Calculated properties

MgRhIn (No. 43) by r2SCAN meta-GGA → phonon-limited resistivity at 300 K along the best direction in r2SCAN, with any correction for spin-orbit coupling 18.96 μΩ cm
CoZn3 (No. 194) by r2SCAN meta-GGA → formation energy 0.0 eV per atom
ScZrN2 (No. 194) by r²SCAN+rVV10 → formation energy -2.1 eV per atom
CsSnBi (No. 36) by r2SCAN meta-GGA → formation energy -0.4 eV per atom
Ga7Hf16N16Cl16 (No. 147) by r²SCAN+rVV10 → density 6.80 g/cm³, cohesive energy 5.95 eV/atom, states at Fermi level 0.107 per eV per atom
PaMnCSb (No. 129), temperature: 300 by Boltzmann equation in the hybrid HSE06 (remark: without scattering by spins, k-mesh untested) → mean lattice thermal conductivity at 300 K by the Boltzmann equation in HSE06 6.64 W/(m K), lattice thermal conductivity in its worst direction at 300 K by the Boltzmann equation in HSE06 1.77 W/(m K), ratio of the best direction's lattice thermal conductivity to the worst's at 300 K by the Boltzmann equation in HSE06 5.11
AlSiCN (No. 160), temperature: 300 by r2SCAN meta-GGA → lattice thermal conductivity in its best direction at 300 K by the Boltzmann equation in r2SCAN 278.69 W/(m K), mean lattice thermal conductivity with one isotope of each element at 300 K by the Boltzmann equation in r2SCAN 268.82 W/(m K), share of the heat-carrying phonons' scattering that is by four-phonon collisions at 300 K by the Boltzmann equation in r2SCAN 1.5 %, free path beyond which half of the heat is carried at 300 K by the Boltzmann equation in r2SCAN 236.1 nm, lattice thermal conductivity along a at 300 K by the Boltzmann equation in r2SCAN 278.69 W/(m K), lattice thermal conductivity along b at 300 K by the Boltzmann equation in r2SCAN 278.69 W/(m K)
BiScTe (No. 129), start: r²SCAN by G₀W₀@r²SCAN → lifetime of electrons at 2 eV by G0W0 2.3 fs, inelastic mean free path of electrons at 2 eV by G0W0 0.6 nm, lifetime of holes at 2 eV by G0W0 7.6 fs, inelastic mean free path of holes at 2 eV by G0W0 3.4 nm, inelastic mean free path of electrons at 5 eV by G0W0 0.8 nm
rock-salt TaC (Fm-3m) by r²SCAN+rVV10 → net magnetic moment 0.0 μB per atom
Li63Al8N8 (No. 156) by r2SCAN meta-GGA → density 0.86 g/cm³, energy above competing phases 10 meV/atom, cohesive energy 2.43 eV/atom, states at Fermi level 0.38 per eV per atom
Sc4BC4 (No. 139), spin-orbit: if heavy by linear response in r²SCAN → electron-phonon coupling λ 0.30
ScGaAs2 (No. 26) by r2SCAN meta-GGA → formation energy -0.7 eV per atom
MoRe2B6 (Cmcm), (100) surface by r2SCAN meta-GGA → surface energy 3.6 J/m²
ordered ZnI1.5Cl1.5(001) (No. 5) by r2SCAN meta-GGA → ionization potential 6.4 eV
Ti3GaC (Pm-3m), (110) surface by r2SCAN meta-GGA → work function 2.6 eV
Ni5Si3 (C2/c), (30-1) surface, no spin by r2SCAN meta-GGA → work function 5.1 eV
Li2GaGeO3N (No. 40) by G₀W₀@r²SCAN → electrons' onset of fast impact ionisation by G0W0 12.7 eV, theoretical band gap by G0W0, as the ionisation rates use it 5.42 eV, holes' onset of fast impact ionisation by G0W0 12.2 eV, lifetime of electrons 15 eV above the conduction bottom by G0W0 3.03 fs
HoScNi(101) (No. 62), spin-restricted by r2SCAN meta-GGA → work function 3.1 eV
zircon (ZrSiO4) by PBE0 → theoretical least direct gap 7.56 eV, theoretical band gap with spin-orbit coupling 7.27 eV, density 4.66 g/cm³, energy above competing phases -22 meV/atom [measured: band gap 7.1 eV (estimate from synchrotron-excited luminescence spectra), density 4.7 g/cm³ (zircon, 298 K)]
Sr4RuSi (No. 129), wavelength: 633, thickness: 10 by GGA-PBEsol → mean absorption of a small sphere in water from 400 to 700 nm 45.5 μm² per μm³, mean absorption of a small sphere in water from 700 to 1350 nm 8.5 μm² per μm³, mean ε2 of the transitions between bands from 800 to 2500 nm 26.1
AgBS2 (No. 122) by r²SCAN+rVV10 → theoretical least direct gap 2.44 eV
Pt2Se3S (P-3m1) by HSE06+D3 → formation energy -0.4 eV per atom
Gd2SbO2 (Cmce) by HSE06 hybrid DFT → theoretical band gap 0.7 eV
BaSi(PO4)2 (No. 12) by r2SCAN meta-GGA → theoretical band gap 6.2 eV